Si4C3Ge (P63mc) (-4.5% uniaxial strain along [0001]) was studied in PW91, where its volume per atom equals 12.4 Å³/atom.

In the lab, unstrained Be2C (Fm-3m) shows a volume of 6.77 Å³/atom (diffraction). Within PET-OMAD-S (machine-learned potential), antifluorite Be$_{2}$C (-0.75% uniaxial strain parallel to [111]) is found to have a volume per atom of 6.7 Å³/atom.

Within PBE+U, trigonal Bi$_{3}$FeO$_{6}$ (P31c) is found to have a volume per atom of 15.9 Å³/atom.

pyrochlore Ir$_{2}$Pb$_{2}$O$_{7}$ ((111) in-plane biaxial strain of -1%) was studied in PET-OMat-S+D3(BJ) (machine-learned potential), where its volume per atom equals 12.4 Å³/atom.

YScAl2O6 (P21/c) (at 7.5 GPa) was studied in PET-OMAD-S+D3(BJ) (machine-learned potential), where its volume per atom equals 10.6 Å³/atom.

Within MACE-MPA-0 (machine-learned potential), Hf4Ti3N7 (R-3m) is found to have a volume per atom of 10.8 Å³/atom.

Within MACE-MPA-0+D3(BJ) (machine-learned potential), trigonal ordered In$_{0.25}$Ga$_{0.75}$Te$_{0.25}$Se$_{0.75}$ (P3m1) ((0001) in-plane biaxial strain of +2%) is found to have a volume per atom of 27.7 Å³/atom.

Zn4SSe3 (P4/mmm) was studied in PET-OMat-S (machine-learned potential), where its volume per atom equals 18.8 Å³/atom.

Within rev-vdW-DF2, trigonal NbW$_{2}$MoS$_{8}$ (P3m1) (pressurized to 4 GPa) is found to have a volume per atom of 17.1 Å³/atom.

In the lab, unstrained Si3N4 (P63/m) shows a volume of 10.42 Å³/atom (diffraction). willemite-II Si$_{3}$N$_{4}$ (-2% uniaxial strain parallel to [111]) was studied in r²SCAN, where its volume per atom equals 9.4 Å³/atom.

Experimentally, ScGa3 (Pm-3m) has a volume of 17.17 Å³/atom (diffraction). Within GGA-PBEsol, L12 ScGa$_{3}$ (Pm$\bar{3}$m) is found to have a volume per atom of 16.7 Å³/atom.

orthorhombic ordered W$_{0.5}$Mo$_{0.5}$N (Pmm2) ((010) in-plane biaxial strain of +1%) was studied in revTPSS, where its volume per atom equals 10.3 Å³/atom.

monoclinic GeC (Cm) was studied in MACE-MPA-0 (machine-learned potential), where its volume per atom equals 13.0 Å³/atom.

rhombohedral ScInO$_{3}$ (R32) (pressurized to 8 GPa) was studied in GGA-PBEsol, where its volume per atom equals 11.7 Å³/atom.

Experiment gives NiSi2 (Fm-3m) a volume of 13.17 Å³/atom (diffraction). CaF2-type NiSi$_{2}$ was studied in r²SCAN, where its volume per atom equals 13.0 Å³/atom.

Within MACE-MPA-0 (machine-learned potential), tetragonal ordered AlP$_{0.2}$As$_{0.8}$ (I$\bar{4}$m2) is found to have a volume per atom of 22.8 Å³/atom.